DFT results

CsSCN (Pnma)
functional: DFT-LDA
formation energy from the elements: -0.49 eV atom⁻¹
experiment: formation enthalpy = -50 kcal/mol (298 K, thiocyanate)

karelianite (V2O3)
functional: LAK
single-crystal elastic constant C33: 339 GPa
single-crystal elastic constant C44: 109 GPa
single-crystal elastic constant C66: 99.4 GPa
experiment: C33 = 316 GPa (high-temperature metallic phase, 298 K), C44 = 80 GPa (high-temperature metallic phase, 273 K)

triclinic titanium oxide Ti4O7 (P-1)
functional: vdW-DF3-opt2
cell parameter a: 5.579 Å
unit-cell parameter b: 6.888 Å
length of lattice vector c: 7.118 Å
angle between the b and c axes: 64.21 deg
crystallographic angle β: 71.31 deg
unit cell angle ∠(a, b): 75.32 deg
experiment: a = 5.593 Å (X-ray diffraction, on the paper's own axes)

alpha-MnS (Fm-3m)
functional: rVV10
formation energy from the elements: -0.53 eV atom⁻¹
experiment: formation enthalpy = -51.2 kcal/mol (α, 298 K)

vacancy-ordered double perovskite Rb2TeBr6 (Fm-3m)
functional: r2SCAN meta-GGA
formation energy from the elements: -1.19 eV atom⁻¹

NaYTe4O10 (P42/nbc)
functional: BEEF-vdW
cell parameter a: 9.110 Å
length of lattice vector c: 13.747 Å
experiment: a = 8.934, c = 13.485 Å (298 K, diffraction)

rutile SnO2
functional: revPBE
formation energy from the elements: -1.45 eV atom⁻¹
experiment: formation enthalpy = -580.7 kJ/mol (tetragonal, 298 K)

tetrahedrite Cu12Sb4S13
functional: optB88-vdW
formation energy from the elements: -0.28 eV atom⁻¹
experiment: formation enthalpy = -929.8 kJ/mol, or -0.3323 eV/atom (powder, 298 K, EMF with a Cu+ solid electrolyte)